{"formula": "La2ZrTiGe2", "sg": "Immm", "xc": "r2SCAN", "electronic density of states near the Fermi level (within about 0.2 eV) [states/eV per atom]": 1.356}
{"formula": "WO3", "sg": "Pbcn, orthorhombic", "case": "+0.5% strain applied along the [100] axis", "xc": "CHGNet 0.3.0 (machine-learned potential)", "strain energy E_s [meV/atom]": 0.387, "σ_uniaxial (tensile > 0) [GPa]": 1.167}
{"formula": "CsCl-type RhIn", "case": "(001) plane strained biaxially by -3%", "xc": "PBEsol", "V/N [A^3/atom]": 16.2, "experiment": "unstrained RhIn (Pm-3m): volume = 16.32 Å³/atom (diffraction)"}
{"formula": "Ti2Mg", "sg": "Cmcm, orthorhombic", "case": "at the lattice parameters of Ti2In", "xc": "r2SCAN", "remark": "without LO-TO splitting", "ω_max(Γ) [cm^-1]": 317}
{"formula": "YSc3GaN5", "sg": "R3m, rhombohedral", "xc": "r2SCAN", "remark": "without LO-TO splitting", "ω_max(Γ) [cm^-1]": 658}
{"formula": "InHI", "sg": "Immm, orthorhombic", "xc": "HSE06", "calculated lowest direct bandgap [eV]": 2.132}
{"formula": "L12 FePd3", "xc": "r2SCAN", "net magnetic moment μ [μB/atom]": 1.10, "experiment": "saturation moment per atom = 1.147 μB (experimental moment per unit cell)"}
{"formula": "CdIn2SiO6", "sg": "R3, rhombohedral", "xc": "PBEsol", "remark": "without LO-TO splitting", "ω_max(Γ) [cm^-1]": 680}
{"formula": "Mg5S2Te3", "sg": "I-4m2, tetragonal", "case": "shear strain of +5.4% between the [110] and [001] directions", "xc": "r2SCAN", "ε_s": 7.3}
{"formula": "HfRuRhGa", "sg": "F-43m, cubic", "case": "(001) plane strained biaxially by +3%", "xc": "PET-OMat-S (machine-learned potential)", "strain energy E_s [meV/atom]": 27.94, "average in-plane stress (σ_xx + σ_yy)/2 (tensile > 0) [GPa]": 9.457}
{"formula": "NbNi", "sg": "P4/mmm, tetragonal", "xc": "HSE06", "formation energy per atom [eV per atom]": -0.07, "experiment": "NbNi (phase not stated): formation enthalpy = -45.2 kJ/mol"}
{"formula": "Ag3Al2GaO6", "sg": "C2/m, monoclinic", "xc": "r²SCAN+D3(BJ)", "direction-averaged optical dielectric constant": 5.402, "direction-averaged n(0)": 2.324}
{"formula": "MgAs2", "sg": "I4122, tetragonal", "case": "external pressure of 4 GPa", "xc": "PBEsol", "V/N [A^3/atom]": 21.8}
{"formula": "Sc3HfCu2", "sg": "P4/mmm, tetragonal", "xc": "PBEsol", "bulk modulus B [GPa]": 91}
{"formula": "TiZrCGe", "sg": "P-6m2", "xc": "MACE-MPA-0 (machine-learned potential)", "Voigt–Reuss–Hill shear modulus [GPa]": 78.30, "Hill-averaged Young's modulus [GPa]": 199.4, "elastic stiffness coefficient c11 [GPa]": 252.2, "elastic stiffness coefficient c12 [GPa]": 101.2, "elastic stiffness coefficient c13 [GPa]": 102.8, "elastic stiffness coefficient c33 [GPa]": 207.2}
{"formula": "V3C2Si", "sg": "P63/mmc, hexagonal", "xc": "vdW-DF2", "V/N [A^3/atom]": 11.2}
{"formula": "HfTe", "sg": "P-6m2, hexagonal", "xc": "PBEsol", "remark": "without LO-TO splitting", "ω_max(Γ) [cm^-1]": 186}
{"formula": "BaPt4Cd", "sg": "F-43m, cubic", "case": "(001) plane strained biaxially by -2%", "xc": "PBEsol", "min. optical phonon freq. at Γ (imag. as negative) [cm^-1]": 60.26}
{"formula": "YSeCl", "sg": "F-43m, cubic", "xc": "PBEsol", "ε_s": 17.8}
{"formula": "NaYRuH6", "sg": "F-43m, cubic", "xc": "PBEsol", "min. optical phonon freq. at Γ (imag. as negative) [cm^-1]": 173.8, "direction-averaged optical dielectric constant": 5.533, "direction-averaged n(0)": 2.352, "extraordinary minus ordinary refractive index": 0.000}
{"formula": "Ag2SiSTe2", "sg": "Cmc21, orthorhombic", "xc": "PBEsol", "m_e* [m₀]": 0.11}
{"formula": "NaTlO2", "sg": "R3m, rhombohedral", "xc": "r2SCAN", "m_e* [m₀]": 0.26}
{"formula": "chalcopyrite CdSnAs2", "sg": "I-42d, tetragonal", "case": "+2% strain applied along the [110] axis", "xc": "HSE06", "V/N [A^3/atom]": 28.5}
{"formula": "hexagonal WSi2", "case": "+1.6% [11-20] uniaxial strain, lateral dimensions fixed", "xc": "r2SCAN", "remark": "without LO-TO splitting", "ω_max(Γ) [cm^-1]": 417, "experiment": "WSi2 (I4/mmm): highest zone-centre phonon = 450 cm⁻¹ (film, Raman scattering)"}